First-principles data

At the PBEsol+SOC level, Co3Ga (space group Immm, No. 71) shows a density of states within about 0.2 eV of the Fermi energy of 1.093 states/eV per atom, a largest on-site spin moment of 1.528 μ_B and a largest single-atom μ_orb (magnitude) of 0.069 μ_B.

According to rVV10, C17H15NO4 (space group P1) has a unit-cell edge length a of 6.121 Å, a b-axis lattice constant of 7.577 Å, a lattice parameter c of 7.894 Å, a crystal density of 1.444 g/cm3, a mean nearest-neighbor separation of 1.131 Å and a distance from carbon to the closest atom in its first coordination shell of 1.087 Å. In experiments on it, a = 6.472, b = 7.728, c = 7.996 Å (single crystal, 293.15 K, single-crystal X-ray diffraction, on the paper's own axes).

At the HSEsol level, NiGeF4 (space group Pmn2_1, No. 31) shows a theoretical electronic band gap of 4.17 eV.

According to PET-MAD-S 1.6 (machine-learned potential), ordered In0.4Al0.6P (space group R3m, No. 160) (+2% biaxial strain in the (0001) plane) has an E_strained − E_unstrained of 9.113 meV atom⁻¹ and a mean biaxial stress (tension positive) of 3.105 GPa.

At the GAM level, CaVO2H (space group P4/mmm, No. 123) shows a net magnetization of 0.00 Bohr magnetons per atom.

At the rSCAN level, Cs2ZnClI3 (space group Immm) shows a mean atomic volume of 41.1 Å³/atom.

At the DFT-PBEsol level, GaSb (space group Pa-3) shows a νH of 0.263, an empirically predicted hardness HV of 4.405 GPa, an isotropic aggregate VP of 3.854 km s⁻¹, a speed of sound (shear waves, polycrystal) of 2.184 km s⁻¹ and a θD from elastic constants of 244.1 K. In the lab, GaSb (F-43m) shows a microindentation hardness of 4.48 GPa, a longitudinal speed of sound of 4.26 km/s (298 K) and a transverse speed of sound of 2.52 km/s. In the lab, GaSb (sphalerite, F-43m) shows a Poisson's ratio of 0.3 and a Debye temperature of 265.5 K (from elastic constants, from elastic moduli, at 0 K).

At the DFT-HSE06 level, Sc3Y2Ga2N7 (space group R3m) (+2.4% biaxial strain in the (0001) plane, other dimensions held) shows a theoretical electronic band gap of 1.46 eV.

According to PBEsol+SOC, Fe2ZnSi (space group P4/mmm, No. 123) (+4.5% uniaxial strain along [001], other dimensions held) has a net magnetization of 0.36 Bohr magnetons per atom.

At the PET-OMAD-S (machine-learned potential) level, Cd2LaRh (space group Cmcm, No. 63) (+3% uniaxial strain along [010], other dimensions held) (remark: doubtful: it relaxed to a cell whose proportions differ from the given one's by over 8%) shows an E_strained − E_unstrained of 7.806 meV atom⁻¹ and a uniaxial stress (tension positive) of 3.575 GPa.

At the DFT-r2SCAN level, TiRh (space group P4/mmm) (+1.5% uniaxial strain along [001]) shows a mean atomic volume of 14.8 Å³/atom. In experiments on unstrained TiRh (P4/mmm), the volume is 14.95 Å³/atom (diffraction).

At the DFT-PBEsol level, MnRhNiAl (space group Pmmm, No. 47) (on the lattice of MnRhNiGa) shows a μ_orb of the most magnetic element of 0.016 μ_B.